Task: estimate the DFT-PBEsol result for cubic calcium ruthenium trioxide in Pm3̄m (remark: not the ground state; doubtful).
Answer: largest local spin magnetic moment μ_spin 0.949 μ_B

Task: estimate the GW (G0W0 from PBE) result for Al₄P₂AsSb in Pmm2 (remark: doubtful: the step to a band edge, which was taken from another method's bands, may not hold here).
Answer: theoretical band gap E_g 1.63 eV

Task: estimate the MACE-MPA-0 (machine-learned potential) result for SnGe₂SiO₈ in C2/m ((001) plane strained biaxially by +3%).
Answer: energy relative to the unstrained structure 20.21 meV per atom and half-trace of the in-plane stress tensor (compression negative) 10.59 GPa

Task: estimate the DFT-PBEsol result for disodium metasilicate in Cmc2₁ ((010) plane strained biaxially by -2.4%) (remark: doubtful).
Answer: harmonic mean of the directional hole effective masses 3.128 mₑ

Task: estimate the PET-OMat-S (machine-learned potential) result for Hf₃Si₃N₈ in P6̄.
Answer: Voigt–Reuss–Hill shear modulus 43.52 GPa, Young's modulus (Voigt–Reuss–Hill average) 119.3 GPa, elastic modulus C11 208.3 GPa, elastic modulus C12 145.9 GPa, elastic modulus C13 90.08 GPa and elastic modulus C33 311.0 GPa

Experiment gives CuAlSe2 (I-42d) a band gap of 2.67 eV (direct).
Q: What does DFT-PBE give for copper aluminium diselenide in R3̄m?
A: The theoretical band gap E_g is 1.21 eV.

When GeSe (Pnma) is measured, the band gap is 1.2 eV (optical).
Task: estimate the GW (G0W0 from PBE) result for rhombohedral germanium monoselenide (remark: doubtful: the step to a band edge, which was taken from another method's bands, may not hold here).
Answer: theoretical band gap E_g 0.22 eV

Task: estimate the PBE+D3(BJ) result for ordered VS₁.₅Te₀.₅ in Imm2.
Answer: mass per unit volume 4.980 g cm⁻³, average nearest-neighbor distance ⟨d_NN⟩ 2.387 angstrom, a 3.133 angstrom, b lattice parameter 24.75 angstrom, lattice parameter c 5.602 angstrom and average distance from the V site to its 6 nearest neighbors 2.429 angstrom

Q: What does MACE-MPA-0 (machine-learned potential) give for AgPb in Pm3̄m?
A: The bulk modulus K is 45 GPa.

Task: estimate the PET-MAD-S 1.6 (machine-learned potential) result for ordered Ge₀.₅Si₀.₅O₂ in C2.
Answer: cell volume per atom 15.4 Å3/atom

Q: What does PET-OMat-S (machine-learned potential) give for B20 CoGe in P213 (remark: without LO-TO splitting)?
A: The ω_max(Γ) is 281 cm^-1.

Task: estimate the PET-OMat-S (machine-learned potential) result for Ga₅B₂N₇ in R3m.
Answer: heat of formation -0.42 eV atom⁻¹